Simulation summary

RbPBr6 [C2/m], +1.5% biaxial strain in the (001) plane by r²SCAN -> volume 35.5 Å^3/atom
PbCl4 [I-42m], under an applied pressure of 3 GPa by PET-OMat-S+D3(BJ) (machine-learned potential) -> volume 25.8 Å^3/atom [lab value: PbCl4 (C2/c) at ambient pressure: volume = 30.40 Å³/atom (150 K, diffraction)]
La3Pt6CuAu2 [C2/m] by HSE06 -> volume 19.1 Å^3/atom
Rb2ICl [Amm2] by HSE06 -> volume 44.1 Å^3/atom
Ir3FeRb2As4 [C222] by r²SCAN -> volume 22.3 Å^3/atom
Ca5B3O9F [Cm], [010] axis strained uniaxially by +0.75% by r²SCAN -> volume 12.6 Å^3/atom [lab value: unstrained Ca5B3O9F (Cm): volume = 12.59 Å³/atom (diffraction)]
In4NSb3 [Pmm2] by HSE03+SOC -> volume 29.0 Å^3/atom
Ga2MgSe2Te2 [C2], ε_biax = +2% in the (100) plane by r²SCAN -> volume 29.7 Å^3/atom
Zn3Hg2S2Te3 [Imm2] by r2SCAN+D3(BJ)-ATM -> volume 26.9 Å^3/atom
Ga4CdP4Se [R3m], [0001] axis strained uniaxially by +0.5% by r2SCAN+SOC -> volume 21.7 Å^3/atom
AlGaB3N5 [R3m], under an applied pressure of 20 GPa by BEEF-vdW -> volume 7.5 Å^3/atom
Na2Te [P4/nmm] by r²SCAN -> volume 29.7 Å^3/atom [lab value: Na2Te (Fm-3m): volume = 32.42 Å³/atom (diffraction)]
SnSi7 [R3m] by PET-MAD-S 1.6 (machine-learned potential) -> volume 21.8 Å^3/atom
chalcopyrite InAgSe2 by r2SCAN+D3(BJ) -> volume 27.6 Å^3/atom [lab value: volume = 27.27 Å³/atom (diffraction)]
Al5PtMoNb [Pmm2] by rMS-RPBEl -> volume 15.4 Å^3/atom
Mo8NbTa [Cmmm] by PET-OMat-S (machine-learned potential) -> volume 16.2 Å^3/atom
ZnK2Se2 [Ibam] by r2SCAN+D3(BJ) -> volume 28.6 Å^3/atom
ReSTe [F-43m] by HSE06 -> volume 21.3 Å^3/atom [lab value: volume = 21.11 Å³/atom (296 K, diffraction)]
Al5AsSb4 [R3m], ε_biax = -0.8% in the (0001) plane by r²SCAN -> volume 27.9 Å^3/atom
NbTaZr [I4mm] by PBEsol -> volume 19.1 Å^3/atom
ScYO4 [Cm], ε_biax = +1% in the (010) plane by LDA -> volume 11.3 Å^3/atom
Zn2MgSe3 [P-4m2] by BEEF-vdW -> volume 25.1 Å^3/atom
CdZn2MgTe4 [Pm] by PBEsol -> volume 30.8 Å^3/atom
SnGeSi6 [Pmm2], under an applied pressure of 4 GPa by PET-OMAD-S (machine-learned potential) -> volume 20.9 Å^3/atom